crystal & symmetry & system & theory & result & measured \\
\hline
PrLuSe₃ & Cmcm & - & vdW-DF-cx & heat of formation -1.90 eV per atom & - \\
AlB2-type MnB2 & P6/mmm & - & r²SCANh & Mn spin moment 3.36 μB & ordered moment = 2.6 μB (for Mn, by neutron diffraction) \\
orthorhombic perovskite LaScO₃ & - & - & revTPSS & volume per atom 13.3 Å3/atom & volume = 13.31 Å³/atom (diffraction) \\
beryl (Be₃Al₂Si₆O₁₈) & - & structure from r2SCAN relaxation & r²SCAN with independent particles and r²SCAN's gap, at 589 nm & real part of the refractive index 1.58; birefringence δ 0.00272 & refractive index = 1.598 (beryl, at 589 nm, single tabulated index), size of the birefringence = 0.006 (beryl, at 589 nm, uniaxial negative) \\